Computed values

crystal & space group & case & functional & remark & calculated band gap [eV] & experimental value \\
\hline
Cd2HgSe3 & I-4m2 & - & vdW-DF-cx & doubtful: so small a gap may close between the k-points & 0.08 & - \\
Li$_2$OsFeN$_6$ & No. 148 & under 4 GPa & LDA & - & 0.00 & - \\
1T-HfSe$_2$ & No. 164 & -0.8% (0001) biaxial strain & GW (G₀W₀@PBE) & - & 0.84 & unstrained HfSe2 (P-3m1): band gap = 1.1 eV \\
BaAg2TiSe4 & I222 & - & HSE06 & - & 0.80 & - \\
CuInSe$_2$ & No. 115 & under 1.5 GPa & HSEsol & - & 0.65 & CuInSe2 (chalcopyrite, I-42d) at ambient pressure: band gap = 1.0 eV (298 K) \\
In$_3$AlAs$_4$ & No. 160 & -0.75% (0001) biaxial strain & r²SCAN+D4 & - & 0.32 & - \\
CdSnTe$_2$ & No. 187 & - & rVV10 & - & 0.00 & - \\
Hf$_3$Nb$_3$C$_4$ & No. 156 & in the unit cell of Ti$_3$Nb$_3$C$_4$ & r2SCAN & - & 0.00 & - \\
Mg$_2$SnGeO$_6$ & No. 146 & sheared by +2.25% between the [0001] and [11$\bar{2}$0] axes & HSE06@PBE & - & 4.63 & - \\
PbSi$_3$CGe$_3$ & No. 25 & - & r2SCAN & - & 0.00 & - \\
wolframite NiWO$_4$ & - & non-spin-polarized & PBE+U & - & 0.00 & NiWO4 (P2/c): optical gap = 3.0 eV (from a Tauc plot that assumes an indirect gap, at room temperature, by optical absorption, on a platelet of compacted powder) \\
Ga4AlIn3As8 & R3m & - & LDA & doubtful: the gap is so narrow that the bands may be crossed or inverted & 0.03 & - \\
KAlHf2S5O & Amm2 & - & RPBE & - & 1.14 & - \\
LiHgSnSb$_2$ & No. 115 & - & PBEsol & - & 0.00 & - \\
AgGaO$_2$ & No. 160 & - & revPBE+D3(BJ) & - & 0.46 & AgGaO2 (R-3m): optical gap = 2.38 eV (optical onset) \\
PbS & No. 225 & in the unit cell of PbSe & GW (G₀W₀@PBE) & - & 0.97 & unstrained PbS (Fm-3m): band gap = 0.41 eV (bulk) \\
ZnCdCu4O6 & Cm & - & PBE & - & 0.00 & - \\
ScGaN$_2$ & No. 166 & +0.5% (10$\bar{1}$0) biaxial strain & r2SCAN & - & 1.85 & - \\
TiSn2S2Se4 & P3m1 & +1% uniaxial strain along [11-20] & HSEsol & doubtful: the step to a band edge, which was taken from another method's bands, may not hold here & 0.49 & - \\
GeSi$_3$ & No. 115 & - & HSE06@PBE & - & 0.89 & - \\
Hf$_2$ZrS$_2$Se$_4$ & - & atomically thin sheet, uniaxial strain of +1.5% in the sheet plane, transverse to the shortest primitive vector & HSE06@PBE & - & 1.69 & - \\
Sb$_2$O$_5$ & No. 14 & under 2.5 GPa & HSE06@PBE & - & 2.01 & Sb2O5 (phase not stated): band gap = 3.0 eV (anodic passive film on the metal) \\
Bi$_2$RuAlO$_6$ & No. 123 & - & revTPSS & - & 0.00 & - \\
YGaAlN$_3$ & No. 8 & -0.75% uniaxial strain parallel to [001] & HSE06@PBE & - & 3.68 & - \\